{"compound": "TaVO5", "space_group": "No. 85", "method": "MS1", "computed lowest direct bandgap [eV]": 2.251}
{"compound": "LiInSi2O6", "space_group": "No. 15", "system": "(001) face, film thickness 5.1 Å", "method": "r2SCAN+D4", "computed lowest direct bandgap [eV]": 1.832}
{"compound": "CdZn4S5", "space_group": "Imm2", "system": "(100) surface, 5.8 Å film", "experimental value": "CdZn4S5 (alloy, F-43m): band gap 3.25 eV (film, 190 nm, optical absorption)", "method": "HSEsol", "computed lowest direct bandgap [eV]": 3.258}
{"compound": "RbNaMgO2", "space_group": "No. 15", "system": "(001) face, film thickness 9.3 Å", "method": "HSE06", "computed lowest direct bandgap [eV]": 2.877}
{"compound": "RbAgO2", "space_group": "No. 15", "system": "(100) face, film thickness 6.5 Å", "method": "r²SCAN", "computed lowest direct bandgap [eV]": 1.960}
{"compound": "Mg4ZnSe5", "space_group": "No. 160", "system": "(11-20) face, film thickness 8.3 Å", "method": "HSE06", "computed lowest direct bandgap [eV]": 3.505}
{"compound": "Na4InBr5", "system": "thin (100)-oriented layer, thickness ≈ 14 Å, indexed as {310} in the underlying cubic cell, K substituted for the outermost Na", "method": "PBEsol", "computed lowest direct bandgap [eV]": 2.246}
{"compound": "beta-OsP4", "experimental value": "band gap 0.6 eV (h, triclinic, powder, 450 to 500 K, thermal gap, twice the resistivity activation energy, resistivity vs temperature)", "method": "LDA", "computed lowest direct bandgap [eV]": 1.372}
{"compound": "GaAlN2", "space_group": "No. 8", "method": "HSE06@PBE", "computed lowest direct bandgap [eV]": 4.266}
{"compound": "Rb3HCl2", "space_group": "No. 164", "system": "(11-20) face, film thickness 9.0 Å", "method": "HSE12", "computed lowest direct bandgap [eV]": 3.859}
{"compound": "Gd2S3-type Y2O3", "space_group": "Pnma", "system": "(001) surface, 19.2 Å film", "experimental value": "bulk Y2O3 (Ia-3): band gap 5.6 eV (approximate)", "method": "HSE06", "computed lowest direct bandgap [eV]": 3.694}
{"compound": "AsSe2", "space_group": "No. 12", "system": "two-dimensional crystal, 3L", "method": "r2SCAN+rVV10", "computed lowest direct bandgap [eV]": 1.343}